compound; space group; case; theory; result; experimental value
In2Ga5P7; R3m; -; hybrid DFT (HSE06); computed minimum direct band gap 1.771 eV; -
ferroelectric orthorhombic ZrO2; -; -; GW (G₀W₀@PBE); computed minimum direct band gap 5.499 eV; ZrO2 (monoclinic, P21/c): smallest direct gap 5.3 eV (electron energy loss spectroscopy)
tetragonal BaTiO3; P4mm; uniaxial strain ∥ [110]: +2.4%, transverse dimensions constant; hybrid DFT (HSE06); computed minimum direct band gap 3.393 eV; unstrained BaTiO3 (tetragonal, P4mm): smallest direct gap 3.13 eV (single crystal, 298 K, from k^2 extrapolation, optical absorption edge)
Hg6TeS3Se2; -; 2D sheet, under an in-plane biaxial strain of +1.6%; SCAN; computed minimum direct band gap 0.502 eV; -
ZrSeHBr; R3m; -; evGW0@r²SCAN; computed minimum direct band gap 3.146 eV; -
C18H10S4; P-1; external pressure of 4 GPa; SCC-DFTB+LJ (tight binding); computed minimum direct band gap 0.854 eV; -
Cu3AgZn2Si2Se8; C2; -; DFT (r2SCAN); computed minimum direct band gap 0.741 eV; -
Be2CdZn2Se5; I-4m2; -; LAK; computed minimum direct band gap 2.500 eV; -
Rb2CdGeSe4; I-4; -; hybrid DFT (HSE06); "computed minimum direct band gap 2.506 eV; hole effective mass (harmonic mean over directions) 0.867 mₑ"; -
InGa4Al2As7; R3m; using the InGa4Al2P7 cell parameters; optPBE-vdW; computed minimum direct band gap 0.870 eV; -
CH7N7O4; Pc; -; r²SCAN+D3(BJ); computed minimum direct band gap 2.689 eV; -
NaIn3Sb2Te2; P-4m2; -; B3LYP; computed minimum direct band gap 1.138 eV; -